Simulation summary

WSI [F-43m] was studied in r2SCAN, where its E$_{form}$ equals -0.51 eV atom⁻¹.

Within r2SCAN+rVV10, zirconium arsenide (ZrAs$_{2}$) [Pnma] is found to have a calculated density of 7.01 g/cm³, a decomposition energy (negative if stable) of -92 meV atom⁻¹, an E$_{coh}$ per atom of 5.03 eV atom⁻¹ and a DOS at the Fermi level of 0.12 per eV per atom.

Within r2SCAN, FeTeS [P2$_{1}$3] is found to have a net magnetic moment μ of 0.00 μB per atom.

Experimentally, La2O2S (P-3m1) has an electronic permittivity of 4.67. hexagonal La$_{2}$O$_{2}$S (gap: HSE06, wavelength: 532, thickness: 500) was studied in r2SCAN+rVV10 with independent particles and HSE06's gap, where its variation of the optical absorption onset with polarisation equals 0.09 eV, its abs. coeff. (532 nm) equals 0.00 per μm, its independent-particle electronic dielectric constant equals 4.67 and its Abbe's number equals 27.2.

YScAs2 [R-3m] was studied in r2SCAN, where its atomic volume equals 22.6 A^3/atom.

thallium tantalum oxide (Tl$_{5}$TaO$_{5}$) [Cmc2$_{1}$] was studied in r2SCAN, where its E$_{form}$ equals -1.51 eV atom⁻¹.

In experiments on TlBiS2 (R-3m), the band gap is 0.4 eV. TlBiS2 [R3m] was studied in HSE06, where its calculated energy gap equals 1.13 eV.

LiMgHgCd intermetallic [F$\bar{4}$3m] was studied in r2SCAN, where its solar absorptance of a flat surface equals 29 %, its plasmonic figure of merit −ε′/ε″ at 250 nm equals 2.54, its reflectivity at 250 nm equals 76 %, its luminous transmittance in daylight (10 nm film) equals 10 %, its polarised reflectance contrast ΔR at 250 nm equals 0 points and its ω$_{p}$,mid/ω$_{p}$,max (principal values) equals 1.

In the lab, SrCl2 (Fm-3m) shows a volume of 28.30 Å³/atom (diffraction). fluorite-type SrCl2 [Fm-3m] was studied in r2SCAN+D3, where its atomic volume equals 28.0 A^3/atom.

Within PBEsol, zirconium titanium nitride (Zr$_{3}$TiN$_{4}$) [Pm$\bar{3}$m] is found to have an E$_{form}$ of -1.87 eV atom⁻¹.

Within r2SCAN, potassium copper niobium sulfide (KCu$_{2}$NbS$_{4}$) [Ama2] is found to have a calculated density of 3.41 g/cm³, a decomposition energy (negative if stable) of -8 meV atom⁻¹ and an E$_{coh}$ per atom of 4.36 eV atom⁻¹.

Within r2SCAN, of the electrons alone, at long wavelengths, copper vanadium oxide (Cu$_{3}$VO$_{4}$) [Pmn2$_{1}$] is found to have an index of refraction of 3.107 and a Δn of 0.708.